Calculated properties

PBEsol predicts that S_F in AgCrTeF₂ (P2/m) (on 1 of 12 sublattice sites) has a unit-cell edge length a of 3.987 angstrom, a lattice parameter b of 5.734 angstrom, a lattice parameter c of 3.856 angstrom, an average of the 2 shortest interatomic distances from the doping site of 2.254 angstrom and a per-atom volume change ΔV/V_0 of 0.894 %.
HSE06 predicts that Rb substituting for Cs in CsKMgPb (P21/m) (25% Rb) has a unit-cell edge length a of 7.181 angstrom, a lattice parameter b of 6.708 angstrom, a lattice parameter c of 7.641 angstrom, an average of the 15 shortest interatomic distances from the doping site of 4.269 angstrom and a per-atom volume change ΔV/V_0 of -1.150 %.
HSE06 predicts that K₂AuBi (Cmcm) has a unit-cell edge length a of 10.73 angstrom, a lattice parameter b of 8.029 angstrom and a lattice parameter c of 6.731 angstrom. In the lab, K2AuBi (Cmcm) shows a = 10.632 Å (single crystal, single-crystal X-ray diffraction, on the paper's own axes).
PBEsol predicts that rubidium monouranate (Rb₂UO₄) (I4/mmm) has a unit-cell edge length a of 4.331 angstrom and a lattice parameter c of 13.90 angstrom. When Rb2UO4 (I4/mmm) is measured, a = 4.345, c = 13.85 Å (tetragonal).
r²SCAN predicts that In_Zn in Co₃ZnC (R3̄m) (on 1 of 7 sublattice sites) (remark: doubtful: the cells may be in different spin or electronic states, so their differences needn't come from the stated change) has a unit-cell edge length a of 5.314 angstrom, a lattice parameter c of 6.484 angstrom, an average of the 12 shortest interatomic distances from the doping site of 2.709 angstrom and a per-atom volume change ΔV/V_0 of -0.571 %.
r²SCAN predicts that O_N (site 3 of 3) in Ga₂NAs (Pm) (on 1 of 6 sublattice sites) has a unit-cell edge length a of 6.651 angstrom, a lattice parameter b of 3.495 angstrom, a lattice parameter c of 8.688 angstrom, an average of the 4 shortest interatomic distances from the doping site of 2.223 angstrom and a per-atom volume change ΔV/V_0 of 1.410 %.
r²SCAN predicts that B substituting for Zn (site 2 of 6) in CdZn6S7 (R3m) (1 in 18) has a unit-cell edge length a of 3.841 angstrom, a lattice parameter c of 65.80 angstrom, an average of the 4 shortest interatomic distances from the doping site of 1.983 angstrom and a per-atom volume change ΔV/V_0 of -1.564 %.
r²SCAN gives Ba₂RuO₂Se₂ (C2/m) a unit-cell edge length a of 12.36 angstrom, a lattice parameter b of 4.033 angstrom, a lattice parameter c of 7.229 angstrom and a β (conventional cell) of 120.3 degrees.
r2SCAN+D3(BJ) gives Mo₂S₂SeTe (P6̄m2) a unit-cell edge length a of 3.285 angstrom and a lattice parameter c of 26.00 angstrom.
PBEsol gives Ir₄Ni (C2/m) a unit-cell edge length a of 8.435 angstrom, a lattice parameter b of 3.768 angstrom and a lattice parameter c of 5.963 angstrom.
HSE06 gives Se_Si in K2NiF4-type calcium orthosilicate (on 1 of 5 sublattice sites) a unit-cell edge length a of 3.634 angstrom, a lattice parameter c of 11.71 angstrom, an average of the 6 shortest interatomic distances from the doping site of 1.960 angstrom and a per-atom volume change ΔV/V_0 of 4.565 %.
HSE06 gives Bi₃O₄Cl (P4/mmm) a unit-cell edge length a of 3.912 angstrom, a lattice parameter c of 9.130 angstrom, a volumetric mass density of 8.633 g cm⁻³, an average nearest-neighbor distance ⟨d_NN⟩ of 2.409 angstrom and a mean separation ⟨d⟩ between chlorine and its 20 closest neighbors of 3.606 angstrom.
r²SCAN predicts that W₄Ir₄MnCo₇ (Cm) (small pair separation) (remark: doubtful) has a unit-cell edge length a of 10.44 angstrom, a lattice parameter b of 8.493 angstrom, a lattice parameter c of 9.224 angstrom and a closest separation of the Mn atom pair of 2.555 angstrom.
r²SCAN predicts that Ba2Au4ZnGa3 (C222) has a unit-cell edge length a of 6.618 angstrom, a lattice parameter b of 6.626 angstrom and a lattice parameter c of 10.40 angstrom.
r²SCAN gives HfZrBiSb (P-3m1) a unit-cell edge length a of 4.159 angstrom and a lattice parameter c of 13.58 angstrom.
r²SCAN gives Mg₂Hf₂Pt₃ (R3̄m) a unit-cell edge length a of 4.597 angstrom and a lattice parameter c of 21.70 angstrom.
r²SCAN gives Ga3B2NP4 (R3m) a unit-cell edge length a of 3.459 angstrom, a lattice parameter c of 43.11 angstrom, a volumetric mass density of 4.112 g cm⁻³, an average nearest-neighbor distance ⟨d_NN⟩ of 2.024 angstrom and a minimum distance between any two atoms of 1.945 angstrom.
r²SCAN predicts that Sb_Te (next to 4 Pb and 2 Sn) in PbSnSeTe (Pmm2) (on 1 of 8 sublattice sites) has a unit-cell edge length a of 4.411 angstrom, a lattice parameter b of 6.253 angstrom, a lattice parameter c of 9.077 angstrom, an average of the 6 shortest interatomic distances from the doping site of 3.143 angstrom and a per-atom volume change ΔV/V_0 of -0.325 %.
HSE06 predicts that SrLaAgSe₃ (P2₁/m) has a unit-cell edge length a of 7.978 angstrom, a lattice parameter b of 4.285 angstrom, a lattice parameter c of 10.23 angstrom, a volumetric mass density of 5.592 g cm⁻³, an average nearest-neighbor distance ⟨d_NN⟩ of 2.860 angstrom and a β (conventional cell) of 104.0 degrees.
r²SCAN predicts that ScHfGa₆ (P4/mmm) has a unit-cell edge length a of 4.069 angstrom and a lattice parameter c of 8.121 angstrom.
r²SCAN gives Co_Zn in ZrZnInAl (Pmmm) (on 1 of 8 sublattice sites) a unit-cell edge length a of 4.135 angstrom, a lattice parameter b of 4.165 angstrom, a lattice parameter c of 4.241 angstrom, an average of the 12 shortest interatomic distances from the doping site of 2.918 angstrom and a per-atom volume change ΔV/V_0 of -0.418 %.
r²SCAN gives Si_Sb (3-fold site) in potassium vanadium antimonide (KV₃Sb₅) (P6/mmm) (on 1 of 15 sublattice sites) a unit-cell edge length a of 5.430 angstrom, a lattice parameter c of 9.203 angstrom, an average of the 3 shortest interatomic distances from the doping site of 2.500 angstrom and a per-atom volume change ΔV/V_0 of -1.090 %.
r²SCAN predicts that Te_P in Ca₅SbP₂ (Fmmm) (on 1 of 8 sublattice sites) has a unit-cell edge length a of 11.34 angstrom, a lattice parameter b of 11.29 angstrom, a lattice parameter c of 13.77 angstrom, an average of the 8 shortest interatomic distances from the doping site of 3.144 angstrom and a per-atom volume change ΔV/V_0 of 1.867 %.
HSE06 gives Ga₃AlSeTe₅ (Cm) a unit-cell edge length a of 13.82 angstrom, a lattice parameter b of 4.170 angstrom, a lattice parameter c of 12.17 angstrom, a volumetric mass density of 5.024 g cm⁻³, an average nearest-neighbor distance ⟨d_NN⟩ of 2.536 angstrom and a β (conventional cell) of 116.0 degrees.
r²SCAN gives Pb3SeTe2 (Immm) a unit-cell edge length a of 4.532 angstrom, a lattice parameter b of 6.435 angstrom, a lattice parameter c of 13.61 angstrom, a volumetric mass density of 7.998 g cm⁻³, an average nearest-neighbor distance ⟨d_NN⟩ of 3.164 angstrom and a minimum distance between any two atoms of 3.106 angstrom.
r2SCAN+rVV10 predicts that Pd_Se (site 1 of 2) in rhombohedral indium(II) selenide (x_Pd = 12.5%) has a unit-cell edge length a of 3.978 angstrom, a lattice parameter c of 23.97 angstrom, an average of the 3 shortest interatomic distances from the doping site of 2.665 angstrom and a per-atom volume change ΔV/V_0 of -7.002 %.
PBEsol gives Mg substituting for In in orthorhombic InS (Pnnm) (1 in 16) a unit-cell edge length a of 4.131 angstrom, a lattice parameter b of 10.94 angstrom, a lattice parameter c of 3.930 angstrom, an average of the 4 shortest interatomic distances from the doping site of 2.615 angstrom and a per-atom volume change ΔV/V_0 of -3.736 %.
r²SCAN gives Zn substituting for Cu in Cu2GeSeTe2 (Cm) (1 in 12) a unit-cell edge length a of 7.103 angstrom, a lattice parameter b of 12.43 angstrom, a lattice parameter c of 6.887 angstrom, an average of the 4 shortest interatomic distances from the doping site of 2.606 angstrom and a per-atom volume change ΔV/V_0 of 1.218 %.
PBEsol predicts that Y_Np in neptunium trihydride (NpH₃) (P3̄m1) (on 1 of 12 sublattice sites) has a unit-cell edge length a of 3.623 angstrom, a lattice parameter c of 6.482 angstrom, an average of the 11 shortest interatomic distances from the doping site of 2.267 angstrom and a per-atom volume change ΔV/V_0 of 0.359 %.
r²SCAN predicts that Cd18SnSe17 (R3m) has a unit-cell edge length a of 13.07 angstrom and a lattice parameter c of 21.36 angstrom.
r²SCAN gives Cd_Ti in D019 trititanium aluminide (on 1 of 18 sublattice sites) a unit-cell edge length a of 5.775 angstrom, a lattice parameter c of 4.643 angstrom, an average of the 12 shortest interatomic distances from the doping site of 2.903 angstrom and a per-atom volume change ΔV/V_0 of 0.859 %.
r2SCAN+D3(BJ) gives Ga₇AlSe₆S₂ (P3m1) a unit-cell edge length a of 3.709 angstrom and a lattice parameter c of 31.93 angstrom.